DFT results

CdGaAlSTe3 (#1)
functional: LDA
remark: doubtful: it includes the strain energy of another functional's geometry
formation energy per atom: -0.45 eV per atom

Sn3GeSi2 (#44)
functional: HSE06
formation energy per atom: 0.14 eV per atom

Bi2S2Te (#139)
functional: PBEsol
formation energy per atom: -0.17 eV per atom

KAlS2 (I-4m2)
functional: r2SCAN
formation energy per atom: -1.46 eV per atom

ZrIr2Pd (#123)
functional: HSE06
formation energy per atom: -0.81 eV per atom

VMn3 (Pm-3m)
functional: SevenNet-0 (machine-learned potential)
formation energy per atom: -0.10 eV per atom

Ag2CuAl (#99)
functional: r²SCAN+rVV10
formation energy per atom: -0.06 eV per atom

KSnSb (#156)
functional: TM
formation energy per atom: -0.35 eV per atom

MgBe4S2Se3 (R3m)
functional: PET-OMAD-S+D3(BJ) (machine-learned potential)
formation energy per atom: -0.96 eV per atom

ordered Si0.5Ge0.125Sn0.375 (#25)
functional: vdW-DF3-opt1
remark: doubtful: it includes the strain energy of another functional's geometry
formation energy per atom: 0.13 eV per atom

La2AlPb (#38)
functional: PBEsol
formation energy per atom: -0.49 eV per atom

Ca2SnGeS4 (P2/m)
functional: MS1
formation energy per atom: -1.20 eV per atom

Al2AsBi (#21)
functional: revTPSS
formation energy per atom: -0.11 eV per atom

Ti2PdIn (#123)
functional: RPA@r²SCAN
remark: doubtful: it includes the strain energy of another functional's geometry
formation energy per atom: -0.37 eV per atom

TiCoAl2 (P4/mmm)
functional: HSE06
remark: doubtful: it includes the strain energy of another functional's geometry
formation energy per atom: -0.42 eV per atom

Mg6SiAl (P4/mmm)
functional: PET-MAD-S 1.6 (machine-learned potential)
formation energy per atom: 0.01 eV per atom

MgIn2SiO6 (#146)
functional: PBEsol
formation energy per atom: -2.18 eV per atom

TiTa2Ru (#71)
functional: PBEsol
formation energy per atom: -0.32 eV per atom

MgCd5S3Se3 (#156)
functional: r2SCAN
formation energy per atom: -0.92 eV per atom

Ba3Be3AsP2H3 (#146)
functional: LDA
formation energy per atom: -0.77 eV per atom

NaLiSrSiO4 (#82)
functional: optB88-vdW
formation energy per atom: -2.85 eV per atom

TaWNb2C4 (#156)
functional: BLYP
remark: doubtful: it includes the strain energy of another functional's geometry
formation energy per atom: -0.25 eV per atom

Mg2Cd3O5 (Imm2)
functional: HSE06
formation energy per atom: -1.66 eV per atom

HfTi3Ga4Sb4 (#107)
functional: PET-MAD-S 1.6 (machine-learned potential)
formation energy per atom: -0.37 eV per atom

CdSnZn2Te4 (#82)
functional: r2SCAN
formation energy per atom: -0.37 eV per atom

CrFe4Pd (#216)
functional: mBEEF
formation energy per atom: 0.19 eV per atom

Cu2GeS3 (#44)
functional: r2SCAN
formation energy per atom: -0.43 eV per atom
expt.: Cu2GeS3 (Cc): formation enthalpy -213.7 kJ/mol (298 K, EMF with Cu4RbCl3I2 solid electrolyte)

Ca4Pd4MgZn (#12)
functional: r2SCAN
formation energy per atom: -0.68 eV per atom

RuCo2Ga3 (#123)
functional: PBEsol
formation energy per atom: -0.32 eV per atom

Sc3TiSn2N2 (#156)
functional: WC
remark: doubtful: it includes the strain energy of another functional's geometry
formation energy per atom: -1.38 eV per atom

In4NP2As (Pm)
functional: TPSS
remark: doubtful: it includes the strain energy of another functional's geometry
formation energy per atom: -0.03 eV per atom

Sc6BCSn2 (Fm-3m)
functional: r2SCAN
formation energy per atom: -0.82 eV per atom